Task: estimate the r2SCAN result for Al2InPAs2 (I-4m2) (-2% uniaxial strain along [110]).
Answer: lattice constant a 4.033 Å, lattice constant c 17.38 Å, density 4.108 g/cm³, mean distance to the nearest neighbour 2.453 Å, shortest distance from In to its first shell of neighbours 2.600 Å and longest distance from In to its first shell of neighbours 2.600 Å

Q: What does SCAN give for the cobalt platinum palladium silicide Co2PtPdSi2 (P4mm) (+1.5% uniaxial strain along [110])?
A: The theoretical band gap is 0.00 eV.

Task: estimate the SCAN result for Sr3BaH4As4 (Imm2).
Answer: volume 24.6 Å³ per atom

Q: What does MACE-MPA-0 (machine-learned potential) give for the yttrium zirconium scandium phosphide Y4ZrSc3P4 (C2/m)?
A: The formation energy is -1.09 eV per atom.

Task: estimate the r2SCAN result for Mg2SiO4 (magnesium orthosilicate) (P-3m1).
Answer: mean electronic relative permittivity 2.710, long-wavelength refractive index (mean over directions) 1.646 and birefringence (extraordinary less ordinary index) 0.025
Experiment gives Mg2SiO4 (forsterite, Pnma) a size of the birefringence of 0.035 (at 589 nm). Experiment gives Mg2SiO4 (olivine) a refractive index of 1.65 (at 589 nm, mean index).

Task: estimate the r²SCAN+D3(BJ)-ATM result for BaTaNO2 (P4mm).
Answer: static dielectric constant 33.7
When BaTaNO2 (alloy, Pm-3m) is measured, the static permittivity is 220 (film, low-frequency dielectric measurement).

Task: estimate the PET-OMAD-S (machine-learned potential) result for the rubidium zinc tin telluride Rb2ZnSnTe4 (I-42m) (on the lattice of Rb2ZnGeTe4).
Answer: lowest optical phonon at the zone centre (negative if imaginary) 37.56 cm⁻¹

Task: estimate the HSE06 result for CsKRb2Mg4As4 (I4mm).
Answer: electron effective mass 0.16 electron masses

Task: estimate the AK13 result for Ag2SiS3 (C2/c).
Answer: theoretical band gap 2.14 eV

Task: estimate the PET-OMat-S (machine-learned potential) result for GaIn3PSb3 (R3m).
Answer: elastic constant C44 18.59 GPa, Poisson's ratio (Hill average) 0.279, Vickers hardness (empirical estimate) 3.213 GPa, longitudinal speed of sound in a polycrystal 3.651 km/s, transverse speed of sound in a polycrystal 2.022 km/s and elastic Debye temperature 210.5 K

Task: estimate the PBEsol result for LN-type zinc metastannate (+4.5% uniaxial strain along [1-100], other dimensions held) (remark: doubtful).
Answer: mean electronic relative permittivity 5.296 and long-wavelength refractive index (mean over directions) 2.301

Task: estimate the r2SCAN result for Zn7S3Te4 (Imm2) (+1.5% shear strain between [001] and [100]).
Answer: energy relative to the unstrained cell 0.655 meV/atom and shear stress 0.573 GPa

Task: estimate the TM result for the calcium palladium arsenide Ca2Pd3As (R-3m).
Answer: formation energy -0.73 eV per atom

Q: What does HSEsol give for Al2NP (P3m1) (-0.8% biaxial strain in the (11-20) plane)?
A: The volume is 14.5 Å³ per atom.

Q: What does PBEsol+SOC give for In2CuAsSe2 (I-4m2) (+3% biaxial strain in the (001) plane)?
A: The volume is 25.9 Å³ per atom.

Q: What does PBEsol give for InLiSeTe (R3m)?
A: The electron effective mass is 0.12 electron masses.

Q: What does MACE-MPA-0 (machine-learned potential) give for WMoRhCu (Pmmm)?
A: The shear modulus (Hill average) is 75.33 GPa, the Young's modulus (Hill average) is 207.8 GPa, the Poisson's ratio (Hill average) is 0.380, the longitudinal speed of sound in a polycrystal is 5.495 km/s, the transverse speed of sound in a polycrystal is 2.421 km/s and the elastic Debye temperature is 334.3 K.

Q: What does HSE06 give for the Ti-Ru-Cu compound Ti4Ru3Cu (Pmmm)?
A: The density of states within about 0.2 eV of the Fermi level is 0.452 states/eV per atom.

Q: What does r2SCAN give for HfV2Rh9 (P-3m1) (+0.8% biaxial strain in the (0001) plane)?
A: The lattice constant a is 5.452 Å, the lattice constant c is 6.587 Å, the density is 11.81 g/cm³, the mean distance to the nearest neighbour is 2.661 Å, the shortest distance from V to its first shell of neighbours is 2.659 Å and the longest distance from V to its first shell of neighbours is 2.727 Å.

Q: What does PBEsol give for the La-Co-Sn compound La3CoSn (Pm-3m)?
A: The Poisson's ratio (Hill average) is 0.288, the longitudinal speed of sound in a polycrystal is 3.604 km/s, the transverse speed of sound in a polycrystal is 1.968 km/s and the elastic Debye temperature is 214.5 K.

Task: estimate the PBEsol result for KNa5H4F2 (Cm).
Answer: mean electronic relative permittivity 2.712 and long-wavelength refractive index (mean over directions) 1.647

Task: estimate the GW (G0W0@r²SCAN) result for the cesium silver chloride Cs5AgCl4 (I4/mmm).
Answer: theoretical band gap 3.45 eV

Task: estimate the SCAN result for Mn5SbAs4 (Immm).
Answer: theoretical band gap 0.00 eV

Task: estimate the optB88-vdW result for Rb2AsPSe6 (Imm2).
Answer: formation energy -0.53 eV per atom